DFT results

PBE0@PBE run on Si3GeN4SeO (space group #1) finished: calculated smallest direct gap = 5.742 eV
HSE06@PBE run on ZrSiO4 (zirconium silicate) (space group #125), +1.5% shear deformation between [100] and [001] finished: calculated smallest direct gap = 5.563 eV
DFT (PBE) run on GeHf3O8 (space group #65) finished: calculated smallest direct gap = 2.388 eV
HSE06@PBE run on ordered Hg0.125Zn0.875Se0.125Te0.875 (space group #6), under uniaxial strain of +1% in the [001] direction finished: calculated smallest direct gap = 1.256 eV
HSE06@PBE run on chalcopyrite silver thiogallate (space group #122), initial space group I-42d finished: calculated smallest direct gap = 2.019 eV; vs experiment: band gap = 2.64 eV (chalcopyrite)
GFN1-xTB (tight binding) run on WMoSSe3 (space group Cm), +1.8% shear strain between [010] and [100] finished: calculated smallest direct gap = 1.478 eV
HSE06@PBE run on ε-InSe (space group P-6m2) finished: calculated smallest direct gap = 0.893 eV; vs experiment: band gap = 1.31 eV (4 K, near-band-edge photoluminescence peak)
optB88-vdW run on chalcopyrite zinc germanium phosphide, under uniaxial strain of +0.5% in the [001] direction finished: calculated smallest direct gap = 1.004 eV; vs experiment: unstrained ZnGeP2 (chalcopyrite, I-42d): smallest direct gap = 2.34 eV (298 K, at Gamma)
HSE06@PBE run on ordered W0.25Mo0.75Te2 (space group #25), biaxial ε_∥ = +1.6%, (010) plane finished: calculated smallest direct gap = 1.326 eV
DFT (PBEsol) run on cubic rubidium lead bromide, lattice fixed to that of CsPbBr3 finished: calculated smallest direct gap = 1.398 eV
DFT (PBEsol) run on ordered Ba0.5Ca0.5SnO3 (space group #123) finished: calculated smallest direct gap = 2.048 eV
HSE06@PBE run on Ag3SnP7 (space group #11), biaxial ε_∥ = +2%, (001) plane finished: calculated smallest direct gap = 1.349 eV
HSE06 hybrid DFT run on GeBi4Te7 (space group #164), under uniaxial strain of -1.5% in the [0001] direction finished: calculated smallest direct gap = 0.644 eV; vs experiment: unstrained GeBi4Te7 (P-3m1): band gap = 0.22 eV (0 K)
PBE0 run on Cd2MgSSe2 (space group #119) finished: calculated smallest direct gap = 2.909 eV
HSE06@PBE run on MgHgSe2 (space group Pm), +1% biaxial strain in the (001) plane, other dimensions held finished: calculated smallest direct gap = 1.298 eV
PBE0 run on zinc-blende CdSe (space group F-43m) finished: calculated smallest direct gap = 2.056 eV; vs experiment: band gap = 1.7 eV (zincblende, 300 K)